Simulation summary

SnMnNa2Te4 [Cm] by MACE-MPA-0 (machine-learned potential) (remark: without LO-TO splitting) => highest zone-center phonon frequency 168 cm⁻¹
SiGe [Pmma], -2% biaxial strain in the (100) plane by Tersoff (force field) (remark: without LO-TO splitting) => highest zone-center phonon frequency 524 cm⁻¹ [experimental value: Si0.5Ge0.5 (diamond-type random alloy, Fd-3m): highest zone-centre phonon = 490 cm⁻¹ (film, 300 K, Raman scattering)]